First-principles data

We ran r²SCAN+D4 on Cu2MnAl Heusler alloy and found that its Mn spin moment is 3.70 μB. When Cu2MnAl (Fm-3m) is measured, the ordered moment is 4 μB (Heusler, for Mn).
When Be2SiO4 (R-3) is calculated with PBE+D3, the elastic tensor component C33 is 382 GPa, the elastic tensor component C44 is 85.5 GPa and the elastic tensor component C66 is 89.8 GPa. Measurements on it find a C33 of 391 GPa (phenacite, single crystal, 298 K) and a C44 of 91.4 GPa (phenacite, single crystal, 298 K).
When D022 VPt3 is calculated with SCAN, the average volume per atom is 14.4 Å^3/atom. When it is measured, the volume is 14.58 Å³/atom (diffraction).
When defect chalcopyrite ZnGa2Se4 (I-4) is calculated with r²SCAN0, the a-axis length is 5.558 Å and the lattice constant c is 10.878 Å. In experiments on ZnGa2Se4 (I-4), a = 5.496, c = 10.99 Å (defect chalcopyrite, 298 K, structure uncertain).
We ran HSEsol on delafossite CuAlO2 (R-3m) and found that its average volume per atom is 9.7 Å^3/atom. As measured, CuAlO2 (R-3m) has a volume of 10.04 Å³/atom (diffraction).
We ran BEEF-vdW on HoAu3 (Pmmn) and found that its a-axis length is 5.061 Å, its unit-cell parameter b is 6.265 Å and its lattice constant c is 5.196 Å. Measurements on HoAu3 (Pmmn) find a = 4.966, b = 6.06, c = 5.086 Å (diffraction, on the paper's own axes).
When CoPS3 (cobalt phosphorus trisulfide) (C2/m, #12) is calculated with HSE06+D3 (remark: D3 may have made this false), the calculated electronic band gap is 2.76 eV.
We ran r²SCAN on InBr (indium(I) bromide) (Cmcm, #63) and found that its a-axis length is 4.576 Å, its unit-cell parameter b is 12.423 Å and its lattice constant c is 4.579 Å. Experimentally, it has a = 4.46, b = 12.39, c = 4.73 Å (diffraction, on the paper's own axes).
When gaspéite (nickel carbonate) is calculated with LAK, the average volume per atom is 9.2 Å^3/atom. Experiment gives NiCO3 (R-3c) a volume of 9.05 Å³/atom (diffraction).
We ran BLYP on α-iron tetraphosphide and found that its average volume per atom is 15.5 Å^3/atom. In experiments on FeP4 (C2221), the volume is 14.13 Å³/atom (diffraction).
We ran vdW-DF-cx on Mn3Al2Si3O12 (Ia-3d) and found that its Mn spin moment is 4.24 μB.
We ran r²SCAN on CsGeB3O7 (Pna21, #33) and found that its atomisation energy per atom is 5.95 eV atom⁻¹.
We ran HSE06 on CsDyCdSe3 (Cmcm, #63) and found that its formation energy from the elements is -1.55 eV atom⁻¹.
We ran GGA-PBEsol on Zr5Pb3 (P63/mcm, #193) and found that its formation energy from the elements is -0.33 eV atom⁻¹. When it is measured, the formation enthalpy is -404.8 kJ/mol (high-temperature direct synthesis calorimetry).
We ran r²SCAN on ZrS3 (zirconium trisulfide) (P21/m, #11) and found that its maximum Gamma-point phonon wavenumber with the LO-TO correction is 541 cm^-1.
We ran revPBE+D3 on Ba2YTaO6 (barium yttrium tantalate) (Fm-3m, #225) and found that its formation energy from the elements is -3.18 eV atom⁻¹.